Simulation summary

* tetragonal Ag₂ScGaSe₄ (No. 82): r2SCAN and r2SCAN+rVV10 largest linear electro-optic coefficient 7.29 pm/V, maximum electro-optic figure of merit n³r 133 pm/V, largest electro-optic n³r normalised to the permittivity along the field 13.6 pm/V
* BiAlTeCl4 (I-4): r2SCAN and r2SCAN+rVV10 largest linear electro-optic coefficient 4.60 pm/V, maximum electro-optic figure of merit n³r 36.3 pm/V, largest electro-optic n³r normalised to the permittivity along the field 4.03 pm/V
* orthorhombic Mg₂AsN₃ (No. 36): DFT (r2SCAN) largest linear electro-optic coefficient 1.56 pm/V, maximum electro-optic figure of merit n³r 15.4 pm/V, largest electro-optic n³r normalised to the permittivity along the field 1.46 pm/V
* rhombohedral cesium germanium iodide: r2SCAN and r2SCAN+rVV10 largest linear electro-optic coefficient 65.4 pm/V, maximum electro-optic figure of merit n³r 1163 pm/V, largest electro-optic n³r normalised to the permittivity along the field 66.4 pm/V
* tetragonal MgBeSn₂As₄ (No. 82): r2SCAN and r2SCAN+rVV10 largest linear electro-optic coefficient 2.36 pm/V, maximum electro-optic figure of merit n³r 85.8 pm/V, largest electro-optic n³r normalised to the permittivity along the field 6.53 pm/V
* hexagonal Li₂B₁₀H₁₀ (lithium closo-decaborate) (No. 181): DFT (r2SCAN) largest linear electro-optic coefficient 0.03 pm/V, maximum electro-optic figure of merit n³r 0.14 pm/V, largest electro-optic n³r normalised to the permittivity along the field 0.03 pm/V
* defect chalcopyrite cadmium gallium selenide: r2SCAN and r2SCAN+rVV10 largest linear electro-optic coefficient 4.32 pm/V, maximum electro-optic figure of merit n³r 73.7 pm/V, largest electro-optic n³r normalised to the permittivity along the field 7.54 pm/V
* rhombohedral TlIO₃ (thallium(I) iodate) (No. 160): DFT (r2SCAN) largest linear electro-optic coefficient 4.61 pm/V, maximum electro-optic figure of merit n³r 35.8 pm/V, largest electro-optic n³r normalised to the permittivity along the field 2.91 pm/V
* tetragonal SrLa₂Te₄ (No. 122): r2SCAN and r2SCAN+rVV10 largest linear electro-optic coefficient 1.13 pm/V, maximum electro-optic figure of merit n³r 31.7 pm/V, largest electro-optic n³r normalised to the permittivity along the field 1.64 pm/V
* RbPbIO6 (P6322): DFT (r2SCAN) largest linear electro-optic coefficient 0.74 pm/V, maximum electro-optic figure of merit n³r 3.79 pm/V, largest electro-optic n³r normalised to the permittivity along the field 0.39 pm/V
* Li2Ga2GeS6 (Fdd2): DFT (r2SCAN) largest linear electro-optic coefficient 2.35 pm/V, maximum electro-optic figure of merit n³r 23.1 pm/V, largest electro-optic n³r normalised to the permittivity along the field 2.50 pm/V
* orthorhombic Ba₂MgSbAs (No. 36): r2SCAN and r2SCAN+rVV10 largest linear electro-optic coefficient 3.15 pm/V, maximum electro-optic figure of merit n³r 73.8 pm/V, largest electro-optic n³r normalised to the permittivity along the field 4.69 pm/V
* ZrSeS (P3m1): r2SCAN and r2SCAN+rVV10 largest linear electro-optic coefficient 6.30 pm/V, maximum electro-optic figure of merit n³r 183 pm/V, largest electro-optic n³r normalised to the permittivity along the field 6.80 pm/V
* orthorhombic InCl (indium(I) chloride) (No. 63): r2SCAN+rVV10 largest linear electro-optic coefficient 0.00 pm/V, maximum electro-optic figure of merit n³r 0.00 pm/V, largest electro-optic n³r normalised to the permittivity along the field 0.00 pm/V
* tetragonal Ta₉NbO₂₅ (No. 82): DFT (r2SCAN) largest linear electro-optic coefficient 0.57 pm/V, maximum electro-optic figure of merit n³r 5.67 pm/V, largest electro-optic n³r normalised to the permittivity along the field 0.17 pm/V
* NiO2 (P63mc): r2SCAN and r2SCAN+U and r2SCAN+U+rVV10 largest linear electro-optic coefficient 0.34 pm/V, maximum electro-optic figure of merit n³r 8.10 pm/V, largest electro-optic n³r normalised to the permittivity along the field 1.42 pm/V
* monoclinic Sr₃B₆O₁₁F₂ (No. 4): DFT (r2SCAN) largest linear electro-optic coefficient 1.29 pm/V, maximum electro-optic figure of merit n³r 5.67 pm/V, largest electro-optic n³r normalised to the permittivity along the field 0.78 pm/V
* γ-silver sulfide iodide: DFT (r2SCAN) largest linear electro-optic coefficient 2.33 pm/V, maximum electro-optic figure of merit n³r 46.7 pm/V, largest electro-optic n³r normalised to the permittivity along the field 3.34 pm/V
* monoclinic ScSnF₇ (No. 4): DFT (r2SCAN) largest linear electro-optic coefficient 0.61 pm/V, maximum electro-optic figure of merit n³r 2.17 pm/V, largest electro-optic n³r normalised to the permittivity along the field 0.27 pm/V
* monoclinic ZnBe₂Se₃ (No. 9): DFT (r2SCAN) largest linear electro-optic coefficient 0.67 pm/V, maximum electro-optic figure of merit n³r 9.41 pm/V, largest electro-optic n³r normalised to the permittivity along the field 1.14 pm/V
* cubic Bi₁₂SiO₂₀ (bismuth silicon oxide) (No. 197): DFT (r2SCAN) largest linear electro-optic coefficient 2.55 pm/V, maximum electro-optic figure of merit n³r 30.5 pm/V, largest electro-optic n³r normalised to the permittivity along the field 0.59 pm/V, real part of the refractive index 2.288; vs measured: refractive index = 2.54
* trigonal WMo₂Se₂S₄ (No. 156): r2SCAN and r2SCAN+rVV10 largest linear electro-optic coefficient 0.34 pm/V, maximum electro-optic figure of merit n³r 16.3 pm/V, largest electro-optic n³r normalised to the permittivity along the field 1.39 pm/V
* trigonal LiMgAlH₆ (No. 150): DFT (r2SCAN) largest linear electro-optic coefficient 0.48 pm/V, maximum electro-optic figure of merit n³r 3.47 pm/V, largest electro-optic n³r normalised to the permittivity along the field 0.36 pm/V
* monoclinic CsNa₂Be₆(BO₃)₅ (No. 5): DFT (r2SCAN) largest linear electro-optic coefficient 0.35 pm/V, maximum electro-optic figure of merit n³r 1.27 pm/V, largest electro-optic n³r normalised to the permittivity along the field 0.22 pm/V